Simulation summary

| compound | symmetry | case | functional | remark | result | experimental value |
|---|---|---|---|---|---|---|
| magnesium yttrium scandium nitride MgY2ScN | P4/mmm | - | PET-OMAD-S (machine-learned potential) | - | wavenumber of the lowest-lying optical phonon at the Brillouin zone centre (negative if imaginary) 127.4 cm^-1 | - |
| ZnAu2SiTe4 | I-42m | - | DFT-r2SCAN | - | atomic volume 29 Å³/atom | - |
| strontium nickel phosphide Sr2Ni3P4 | P-4m2 | - | DFT (LDA) | - | ΔHf -0.9 eV atom⁻¹ | - |
| PdBaSiGe2 | I4mm | +3% biaxial strain parallel to (100) | WC | - | computed bandgap energy 0.0 eV | - |
| Mg5SSeTe3 | R3m | +0.8% uniaxial deformation along [0001] | DFT (LDA) | - | ΔE vs. the undeformed cell 0.341 meV per atom; uniaxial stress (tension positive) 0.484 GPa | - |
| brookite TiO2 | Pbca | +0.8% uniaxial strain along [001] | DFT-PBEsol | without LO-TO splitting | highest-frequency Γ mode without LO–TO splitting 838 cm^-1 | unstrained TiO2 (rutile, P42/mnm): highest zone-centre phonon 826 cm⁻¹ (single crystal, B2g mode) |
| sodium aluminum sulfide NaAlS2 | I-4m2 | - | rMGGAC | - | conduction-band effective mass 0.70 m_e | - |
| Li2NaSe8S | Imm2 | - | PBEsol+D3(BJ) | doubtful: it includes the strain energy of another functional's geometry | ΔHf -0.4 eV atom⁻¹ | - |
| Ag-Zn compound AgZn2 | P-3m1 | - | PET-OMat-S (machine-learned potential) | - | wavenumber of the lowest-lying optical phonon at the Brillouin zone centre (negative if imaginary) 65.02 cm^-1 | - |
| tin sulfide SnS2 | R-3m | +1.5% uniaxial deformation along [1-100] | rVV10 | - | atomic volume 24 Å³/atom | - |
| SrAg2SiSTe3 | Cm | - | MACE-MPA-0 (machine-learned potential) | without LO-TO splitting | highest-frequency Γ mode without LO–TO splitting 437 cm^-1 | - |
| yttrium tantalum oxide YTaO4 | I41/amd | - | vdW-DF-C09 | doubtful: it includes the strain energy of another functional's geometry | ΔHf -3.4 eV atom⁻¹ | YTaO4 (M' monoclinic, P2/c): formation enthalpy -2067 kJ/mol (powder, 298 K, oxide melt solution calorimetry with literature oxide enthalpies) |
| tetragonal TiSrO3 | I4/mcm | - | TASK | - | computed bandgap energy 2.7 eV | band gap 3.26 eV (perovskite, single crystal, 3 K, optical absorption) |
| barium calcium germanide Ba2Ca3Ge | R-3m | - | DFT-r2SCAN | - | elastic constant C11 23.37 GPa; elastic constant C12 17.29 GPa; elastic constant C13 11.27 GPa; elastic constant C33 31.08 GPa; elastic constant C44 10.05 GPa | - |
| barium iridium oxide Ba2IrO4 | I4/mmm | - | DFT-HSE06 | - | atomic volume 15 Å³/atom | - |
| CaAu5Zn | I-4m2 | - | PET-OMat-S (machine-learned potential) | - | modulus of rigidity (Hill average) 17.28 GPa; Hill Young's modulus EH 49.01 GPa; elastic constant C11 114.0 GPa; elastic constant C12 101.9 GPa; elastic constant C13 75.42 GPa; elastic constant C33 166.3 GPa | - |